We ran r²SCAN+rVV10 on Ca$_{8}$Y [#139] and found that its bulk modulus is 20 GPa. We ran DFT (r2SCAN) on TiGa [#62] and found that its net moment is 0.0 μB per atom. When beryllium telluride [#216] is calculated with HSE06+D3, the volume is 21 Å³ per atom. When zinc phosphorus trisulfide [#148] (gap: HSE06) is calculated with the Bethe-Salpeter equation (on r²SCAN's bands, from HSE06's gap), the photon energy of the first bright exciton (counted from HSE06's gap) is 3.40 eV. When Ti$_{3}$S [#63] is calculated with DFT (r2SCAN), the density is 4.86 g/cm³, the energy above competing phases is -13 meV/atom, the cohesive energy is 5.17 eV/atom and the states at Fermi level is 0.64 per eV per atom. We ran DFT (r2SCAN) on Ba$_{2}$MnO$_{3}$ [#15] and found that its shear modulus is 40 GPa and its Young's modulus is 103 GPa. When Ga(NH$_{3}$)$_{3}$F$_{3}$ [#14] is calculated with r²SCAN+rVV10, the density is 2.41 g/cm³, the energy above competing phases is -27 meV/atom and the cohesive energy is 3.68 eV/atom. When Sr4Bi2O [I4mm] is calculated with hybrid DFT (HSE06), the calculated band gap is 1.4 eV. When the (106) surface of La3Ni3Si7 [Amm2] (no spin) is calculated with DFT (r2SCAN), the surface energy is 1.4 J/m². We ran r²SCAN+rVV10 on Rb$_{13}$Ir$_{26}$Sb$_{26}$O [#87] (no spin) and found that its density is 9.15 g/cm³, its cohesive energy is 4.66 eV/atom and its states at Fermi level is 0.261 per eV per atom. We ran RPBE on the NaCl-type zirconium monophosphide (100) surface and found that its adsorption energy of N by RPBE is 0.43 eV. When the La$_{3}$Pd$_{2}$Tl$_{3}$ (20$\bar{2}$1) surface [#189] is calculated with r²SCAN+rVV10, the surface energy is 1.0 J/m². When SrAl$_{2}$Te$_{4}$ [#125] is calculated with DFT (r2SCAN), the net moment is 0.0 μB per atom. We ran DFT (r2SCAN) on SrNiF$_{4}$ [#36] and found that its largest atomic moment is 1.69 μB, its magnetisation is 0.00 T and its lead of parallel spins over the best other order is -48 meV per magnetic atom. When GaSiO$_{3}$ [#162] is calculated with hybrid DFT (HSE06), the calculated least direct gap is 5.27 eV and the calculated band gap with spin-orbit coupling is 5.25 eV. When In$_{24}$Al$_{7}$SbP$_{32}$ [#215] is calculated with r²SCANh, the calculated band gap with spin-orbit coupling is 0.94 eV, the density is 4.30 g/cm³ and the energy above competing phases is 39 meV/atom. We ran r²SCAN+rVV10 on Y$_{5}$Ga$_{3}$ [#193] and found that its volume is 26 Å³ per atom. Experiment gives Y5Ga3 (P4/ncc) a volume of 25.85 Å³/atom (diffraction). When the Cu$_{6}$SnGe (100) surface [#25] is calculated with DFT (r2SCAN), the surface energy is 1.1 J/m². When the Ce$_{3}$Rh$_{4}$Si$_{4}$ (103) surface [#71] is calculated with DFT (r2SCAN), the surface energy is 1.5 J/m². When the Tm$_{3}$N$_{2}$ (0001) surface [#164] is calculated with r²SCAN+rVV10, the work function is 4.3 eV. When the La$_{3}$CuSnS$_{7}$ (10$\bar{1}$0) surface [#173] is calculated with DFT (r2SCAN), the surface energy is 0.6 J/m². We ran DFT (r2SCAN) on the ZrNbB$_{2}$ (001) surface [#38] (remark: on the Nb side of (001), next to Nb) and found that its barrier to splitting adsorbed NH3 in r2SCAN is 0.52 eV, its energy of NH3's fragments side by side in r2SCAN is -2.64 eV and its transition-state energy for splitting NH3 in r2SCAN is -0.594 eV. We ran DFT (r2SCAN) on the (10-13) surface of CaAgP [P63/mmc] and found that its surface energy is 0.9 J/m². When the Nb$_{3}$GeN (130) surface [#63] is calculated with DFT (r2SCAN), the work function is 4.0 eV. We ran a fit to the RPA's screening (on r²SCAN's bands) on Ba$_{3}$SnO$_{4}$ [#31] and found that its inverse range of the screening is 1.30 Å⁻¹. When interstitial carbon (C$_\text{i}$) in Nb$_{3}$SiC [#63] is calculated with DFT (r2SCAN), the binding energy of one added C atom is -1.78 eV, the volume that one added C atom takes up is 7.2 Å³ and the change of the cell's net moment with one C atom added is 0.00 μB. We ran DFT (r2SCAN) on the AgMg$_{2}$AlS$_{4}$ (010) surface [#31] and found that its surface energy is 0.6 J/m². When DyFeCo$_{3}$Ga [#10] is calculated with DFT (r2SCAN) (remark: 4f moments left out), the largest atomic moment is 2.81 μB, the magnetisation is 0.00 T, the size of the spin polarisation at Fermi level is 0.00 % and the lead of parallel spins over the best other order is -14 meV per magnetic atom. When the Zr$_{3}$Tc$_{2}$Tl (0001) surface [#164] is calculated with DFT (r2SCAN), the work function is 4.0 eV. We ran r²SCAN+rVV10 on the (100) surface of Hg2ZnS3 [Cmc21] and found that its semilocal electron affinity is 5.27 eV and its semilocal ionisation energy is 5.90 eV. We ran DFT (r2SCAN) on Mg$_{3}$HgZn$_{12}$Te$_{16}$ [#119] and found that its electronic permittivity by r2SCAN is 7.42. When Zr$_{12}$TiSn$_{3}$O$_{32}$ [#217] is calculated with hybrid DFT (HSE06), the calculated band gap is 5.4 eV.